As3Ga6P2Sb [P-4m2, #115], +2% biaxial strain parallel to (001) by SevenNet-0 (machine-learned potential) -> mean atomic volume 24.0 Å³/atom
Pb4SSeTe2 [Pm, #6] by LDA -> mean atomic volume 29.8 Å³/atom
GeS2Se6Sn3 [P3m1, #156], -1.2% uniaxial deformation along [1-100] by r2SCAN+D3(BJ) -> mean atomic volume 24.5 Å³/atom
Ti4NiAl [I422] by rMS-RPBEl -> mean atomic volume 16.1 Å³/atom
CdMg6O7 [R-3m, #166] by GGA-PBEsol -> mean atomic volume 9.9 Å³/atom
CoCu5 [Cmmm] by PET-OMat-S (machine-learned potential) -> mean atomic volume 11.7 Å³/atom
Ni2ScZr [P4/mmm, #123] by HSE -> mean atomic volume 16.2 Å³/atom
orthorhombic BMo by LDA -> mean atomic volume 10.0 Å³/atom [experiment: BMo (I41/amd): volume 10.23 Å³/atom (diffraction)]